DFT results

Lu2YAlO6 in I4/m, tetragonal by PBEsol → volume 11.8 Å³ per atom
CdHgZn2Se4 in P3m1, trigonal by PBEsol → volume 25.4 Å³ per atom
ordered Cd0.5Hg0.5S in Pmn21, orthorhombic by PBE+D3(BJ) → volume 25.5 Å³ per atom
MgSiO3 in R32, rhombohedral, -1.2% uniaxial strain along [1-100] by PBE → volume 8.9 Å³ per atom [expt.: unstrained MgSiO3 (Pbca): volume = 10.39 Å³/atom (diffraction)]
Au3PdSb in P2/m, monoclinic by PBEsol → volume 19.0 Å³ per atom
ordered ZnS0.5Se0.5 in Pmn21, orthorhombic by Stillinger-Weber (force field) → volume 21.4 Å³ per atom
ordered Zr0.5Ti0.5Se2 in P2/m, monoclinic, -1.2% biaxial strain in the (100) plane by r2SCAN+D3(BJ) → volume 23.3 Å³ per atom [expt.: unstrained Zr0.5Ti0.5Se2 (P2/m): volume = 23.13 Å³/atom (diffraction)]
YSc2N3 in P-3m1, at 3 GPa by PET-OMAD-S (machine-learned potential) → volume 12.0 Å³ per atom
LaY2LuO6 in Pm, monoclinic by MACE-MPA-0+D3(BJ) (machine-learned potential) → volume 14.0 Å³ per atom
Al2Co in I4/mmm, tetragonal by MACE-MPA-0 (machine-learned potential) → volume 12.6 Å³ per atom
BaAlBO3F2 in P-62c, hexagonal by PBEsol → volume 12.0 Å³ per atom [expt.: BaAlBO3F2 (P63/m): volume = 12.12 Å³/atom (diffraction)]
IrO2 in P42/mnm, tetragonal by SCAN → volume 10.6 Å³ per atom [expt.: volume = 10.68 Å³/atom (diffraction)]